DFT results

formula  space group  case  experiment  method  remark  result
AuO2  Fm-3m  -  -  r²SCAN  doubtful  total energy with respect to the Fd-3m structure 188.0 meV/atom
alpha-V2O5  Pmmn  -2.4% biaxial strain in the (001) plane  unstrained V2O5 (Pmmn): band gap 2.34 eV  r²SCAN  -  calculated band-gap energy 2.3 eV
Zn6WTeN8  Pm  uniaxial [001] strain of +2.4%  -  GGA-PBE  -  energy difference ΔE with respect to the unstrained lattice 3.956 meV/atom; uniaxial stress (+ tensile, − compressive) 4.131 GPa
C  Fd-3m  -  shear modulus 536 GPa (diamond, isotropic-solid value), Young's modulus 1000 GPa (diamond, 298 K), C11 1079.9 GPa (diamond, single crystal, 12C isotope (100%)), C12 125 GPa (diamond, single crystal, 298 K, adiabatic), C44 576 GPa (cubic, single crystal)  GGA-PBEsol  -  VRH shear modulus G 528.6 GPa; Young's modulus (Voigt–Reuss–Hill average) 1139 GPa; elastic tensor component C11 1069 GPa; elastic tensor component C12 139.0 GPa; elastic tensor component C44 575.9 GPa
In5P3As2  R3m  -  -  GGA-PBE  -  formation energy -0.2 eV/atom
Al3AsSb2  Imm2  lattice fixed to that of Ga3AsSb2  -  HSEsol  -  calculated band-gap energy 1.7 eV
Ta6AuAg  Pm-3  -  -  DFT-LDA  -  D(E) averaged from about 0.2 eV below to about 0.2 eV above E_F 1.383 states/eV per atom
Ga6N5P  Cm  +4.5% uniaxial strain along [010]  -  r²SCAN  -  energy difference ΔE with respect to the unstrained lattice 18.92 meV/atom; uniaxial stress (+ tensile, − compressive) 10.51 GPa
CdSe  P6_3/mmc  -  CdSe (P63mc): shear modulus 15.3 GPa, Young's modulus 42 GPa  PET-OMAD-S (machine-learned potential)  -  VRH shear modulus G 12.29 GPa; Young's modulus (Voigt–Reuss–Hill average) 34.81 GPa; elastic tensor component C11 89.14 GPa; elastic tensor component C12 58.21 GPa; elastic tensor component C13 54.73 GPa; elastic tensor component C33 109.5 GPa
Sc2MnFeO6  Fm-3m  -  -  GGA-PBE  -  net spin moment 0.5 μ_B/atom
LiSrNb2O6  Cmmm  -  -  GGA-PBE  -  formation energy -2.7 eV/atom
thortveitite-type In2Ge2O7  C2/m  uniaxial [100] strain of -1.6%  -  GGA-PBE  -  electron effective mass 0.23 m_0
InN  P63/mmc  -  InN (P63mc): volume 15.39 Å³/atom (diffraction)  GGA-PBE  -  volume 14 Å^3/atom
InTaSe4  P-6m2  at 0.5 GPa  -  PBE+D3(BJ)  -  D(E) averaged from about 0.2 eV below to about 0.2 eV above E_F 0.796 states/eV per atom
Y2PCl3  P4/mmm  +0.75% biaxial strain in the (100) plane  -  GGA-PBE  doubtful  D(E) averaged from about 0.2 eV below to about 0.2 eV above E_F 0.251 states/eV per atom
PbHg4S5  Imm2  under biaxial strain of +1% in the (100) plane  -  DFT-LDA  -  electron effective mass 0.39 m_0
Cs2Ni2Cl3I3  Cm  uniaxial ε_[001] = +1%, ε_⊥ = 0  -  GGA-PBE  -  calculated band-gap energy 0.7 eV
RbTlTe2  P63/mmc  on the lattice of RbBiTe2  -  GGA-PBEsol  doubtful  D(E) averaged from about 0.2 eV below to about 0.2 eV above E_F 0.293 states/eV per atom
SnMoS3Se  P3m1  -  -  PBE+D3(BJ)  -  mass density 5.372 g/cc; nearest-neighbor distance averaged over all atoms 2.528 angstrom; a 3.372 angstrom; average nearest-neighbor distance at the 6-coordinate Sn site 2.630 angstrom
zinc-blende GaAs  F-43m  -2.4% biaxial strain in (001), no Poisson relaxation  -  GFN1-xTB (tight binding)  -  energy difference ΔE with respect to the unstrained lattice 11.11 meV/atom; average in-plane normal stress (+ tensile, − compressive) -3.324 GPa
In2GaP3  Imm2  uniaxial [010] strain of -1.6%  -  GGA-PBEsol  -  hole effective mass m_h* harmonically averaged over directions 0.150 m_0; energy difference ΔE with respect to the unstrained lattice 2.022 meV/atom; uniaxial stress (+ tensile, − compressive) -1.695 GPa
tetragonal Fe2As  P4/nmm  +0.75% biaxial strain in the (001) plane  unstrained Fe2As (Cu2Sb type, P4/nmm): a = 3.634, c = 5.985 Å  GGA-PBE  -  a 3.698 angstrom; c lattice constant 5.750 angstrom; mass density 7.883 g/cc; nearest-neighbor distance averaged over all atoms 2.407 angstrom; min. As–1NN distance 2.395 angstrom; maximum distance from As to its first-shell neighbors 2.629 angstrom
Na2O  Pnma  -  -  HSE06@PBE  -  calculated band-gap energy 3.3 eV
HfZrO4  Cmmm  under biaxial strain of +1.5% in the (001) plane  -  GLLB-SC  -  hole effective mass m_h* harmonically averaged over directions 2.371 m_0